{"compound": "PtBa4O6", "space_group": "#167", "method": "HSE06@PBE", "calculated band-gap energy [eV]": 3.39}
{"compound": "rutile-type SiO2", "system": "uniaxial [110] strain of +1.5%", "method": "DFT-PBEsol", "total (electronic + ionic) dielectric constant": 11.2, "observed": "unstrained SiO2 (amorphous, silica glass): static permittivity 3.8 (298 K)"}
{"compound": "Al2In2HgCdO8", "space_group": "#6", "system": "(001) in-plane biaxial strain of -1.6%", "method": "DFT-PBE", "longest In–X distance (X = first-shell neighbor) [angstrom]": 2.234, "ε_zz (z normal to the (001) plane) [%]": 1.339}
{"compound": "zinc-blende SnC", "method": "DFT (LDA)", "theoretical density [g cm⁻³]": 6.943, "mean NN distance [angstrom]": 2.165, "cell parameter a [angstrom]": 5.001, "Sn-site bond length averaged over the 4 nearest neighbours [angstrom]": 2.165}
{"compound": "LiAsO2", "space_group": "P3m1", "system": "on the lattice of LiSbO2", "method": "PBE+D3(BJ)", "calculated band-gap energy [eV]": 2.02}
{"compound": "Ga2InP3", "space_group": "#44", "system": "(001) in-plane biaxial strain of +2%", "method": "DFT-PBEsol", "strain energy E_s [meV/atom]": 6.062, "⟨σ_∥⟩ (tension positive) [GPa]": 2.248}
{"compound": "ordered TaAs0.5P0.5", "space_group": "#44", "system": "uniaxial [010] strain of -0.5%", "method": "RPBE", "calculated band-gap energy [eV]": 0.00}
{"compound": "GaMnLiF6", "space_group": "#150", "method": "PBE+U", "formation energy per atom [eV per atom]": -3.04}
{"compound": "Mg3PSb", "space_group": "#156", "method": "GW (G0W0 from LDA)", "calculated band-gap energy [eV]": 1.06}
{"compound": "Au2In5Sb7", "space_group": "#160", "method": "LAK", "density of states N(E) averaged over approximately E_F ± 0.4 eV [states/eV per atom]": 0.262}
{"compound": "ZrPbSc2O6", "space_group": "#31", "method": "DFT-HSE06", "calculated band-gap energy [eV]": 4.34}
{"compound": "ordered Sn0.5Ge0.5O2", "space_group": "#14", "system": "(001) in-plane biaxial strain of +0.8%", "method": "rigid-ion Morse (force field)", "wavenumber of the lowest-lying optical phonon at the Brillouin zone centre (negative if imaginary) [1/cm]": 82.55}
{"compound": "ordered Zr0.25Ti0.75Si2", "space_group": "#25", "method": "PET-OMAD-S (machine-learned potential)", "formation energy per atom [eV per atom]": -0.69}
{"compound": "ordered Ge0.5Si0.5S2", "space_group": "#82", "method": "PET-OMat-S (machine-learned potential)", "volume [Å³/atom]": 24.5}
{"compound": "ordered Ga0.4Al0.6", "space_group": "#12", "system": "(001) plane strained biaxially by -3.6%, remaining dimensions unchanged", "method": "PET-MAD-S 1.6 (machine-learned potential)", "strain energy E_s [meV/atom]": 22.60, "⟨σ_∥⟩ (tension positive) [GPa]": -6.806}
{"compound": "Cr2CoAs2O10", "space_group": "#14", "method": "PBE+U", "magnetic moment [μ_B/atom]": 0.07}
{"compound": "Zr2HfLi", "space_group": "#25", "system": "uniaxial [001] strain of +1.5%", "method": "DFT-PBEsol", "volume [Å³/atom]": 21.0}
{"compound": "Sb2Se3", "space_group": "#62", "system": "(100) in-plane biaxial strain of +0.75%", "method": "HSE06@PBE", "calculated band-gap energy [eV]": 1.24, "observed": "unstrained Sb2Se3 (Pnma): band gap 1.2 eV (300 K)"}
{"compound": "Zr3CN", "space_group": "#161", "system": "(0001) in-plane biaxial strain of +3.6%", "method": "PET-OMat-S (machine-learned potential)", "strain energy E_s [meV/atom]": 39.59, "⟨σ_∥⟩ (tension positive) [GPa]": 11.44}
{"compound": "Cu2In2Se3S", "space_group": "C2", "system": "-0.8% uniaxial strain along [010]", "method": "DFT-PBE", "remark": "doubtful: the gap is so narrow that the bands may be crossed or inverted", "calculated lowest direct band-gap energy E_dir [eV]": 0.024, "observed": "CuInSe1.5S0.5 (alloy, I-42d): band gap 1.1 eV (film, 295 K, optical transmission)"}
{"compound": "PbCdSeTe", "space_group": "#156", "method": "MACE-MPA-0+D3(BJ) (machine-learned potential)", "formation energy per atom [eV per atom]": -0.33}
{"compound": "Ni2GeSi", "space_group": "Pmn21", "method": "DFT-r2SCAN", "density of states N(E) averaged over approximately E_F ± 0.2 eV [states/eV per atom]": 0.260}
{"compound": "HfSi3O8", "space_group": "R3m", "method": "PBEsol+U", "volume [Å³/atom]": 20.0}
{"compound": "trigonal Te", "space_group": "P3221", "method": "r2SCAN+rVV10", "volume [Å³/atom]": 34.4, "observed": "volume 33.77 Å³/atom (diffraction)"}